Calculated properties

When orthorhombic K2Hg3Te4 (space group C222) is calculated with HSEsol, the formation energy is -0.53 eV/atom.
We ran r2SCAN on Lu5Se4 (space group R-3m) and found that its magnetic moment is 0.04 μB/atom.
Experimentally, MgSiN2 (Pna21) has a smallest direct gap of 6.35 eV (film, optical transmittance) and a density of 3140 kg/m³ (ceramic, 300 K). When MgSiN2 (space group Pmc21) is calculated with HSE06, the calculated least direct gap is 4.75 eV and the density is 3.17 g/cm³.
When monoclinic GaV2O5 (space group Cc) is calculated with r2SCAN+U, the magnetic moment is 0.38 μB/atom.
When triclinic niobium pentabromide (NbBr5) (space group P-1) is calculated with HSE06, the calculated least direct gap is 2.55 eV.
When NaGdS2 (space group R-3m) is calculated with r2SCAN, the bulk modulus is 48 GPa.
We ran r2SCAN on monoclinic TiWCo2Si2 (space group P2_1/m) (spin polarisation off) and found that its formation energy is -0.56 eV/atom.
We ran PBEsol, quasi-harmonic to first order on cubic CaLu2O4 (space group Fd-3m) and found that its mean linear thermal expansion at 300 K by PBEsol is 6.7 10⁻⁶/K, its mean linear thermal expansion from 300 to 1000 K by PBEsol is 7.9 10⁻⁶/K and its mean Grüneisen parameter at 300 K by PBEsol is 1.09.
We ran PBE on Rb3SbS4 (space group Cmc21) and found that its density is 3.04 g/cm³, its energy above competing phases is 10 meV/atom and its cohesive energy is 3.05 eV/atom.
When monoclinic Rb3LiPd2O4 (space group P2/m) is calculated with r2SCAN, the density is 4.65 g/cm³, the energy above competing phases is 114 meV/atom and the cohesive energy is 3.45 eV/atom.
We ran r2SCAN+U+rVV10 on monoclinic Co2Cl5 (space group C2/m) and found that its volume is 20.9 Å³/atom.
We ran r2SCAN+rVV10 on monoclinic AgBI4 (space group Cc) and found that its volume is 35.0 Å³/atom.